Calculations on tetragonal PbTiO₃ in No. 99 (-2% axial strain in the [100] direction) with GW (G₀W₀@PBEsol) yield a calculated smallest direct gap of 3.736 eV.

Calculations on AgIn₃As₂Te₂ in No. 115 with HSE06 yield a calculated smallest direct gap of 0.436 eV.

With r2SCAN+rVV10, we obtain for ZnGa2Se4 in I-42m (on the lattice of ZnIn2Se4) a calculated smallest direct gap of 1.118 eV. In experiments on unstrained ZnGa2Se4 (defective stannite, I-42m), the band gap is 2.44 eV (single crystal, 0 K, temperature-dependent optical absorption).

With LDA, we obtain for KHS in No. 11 ((001)-plane biaxial strain: +2.4%, cell clamped out of plane) (remark: doubtful: it relaxed to a cell whose proportions differ from the given one's by over 8%) a calculated smallest direct gap of 3.045 eV.

With PBEsol, we obtain for ZnSiO₃ in No. 38 (lattice fixed to that of ZnGeO₃) a calculated smallest direct gap of 2.634 eV.

Calculations on ordered CdS₀.₂₅Te₀.₇₅ in No. 160 with PBEsol yield a calculated smallest direct gap of 0.203 eV.

With LDA, we obtain for CaS₂ in No. 71 (lattice fixed to that of BaS₂) a calculated smallest direct gap of 1.798 eV.

With evGW0@r2SCAN, we obtain for Al₃PAsSb in No. 21 (-1% axial strain in the [010] direction) a calculated smallest direct gap of 1.739 eV.

With DD-RSH-CAM, we obtain for thortveitite-type Sc₂Si₂O₇ (at a pressure of 3 GPa) a calculated smallest direct gap of 8.787 eV.

With mTASK, we obtain for ordered Sc₀.₅In₀.₅N in No. 129 (+0.75% (001) biaxial strain) a calculated smallest direct gap of 1.661 eV.

With r2SCAN0, we obtain for SnGeSi4 in I-4m2 (-1.5% biaxial strain in the (001) plane) a calculated smallest direct gap of 1.668 eV.

With r2SCAN0, we obtain for BeZn₂Te₃ in No. 156 a calculated smallest direct gap of 3.779 eV.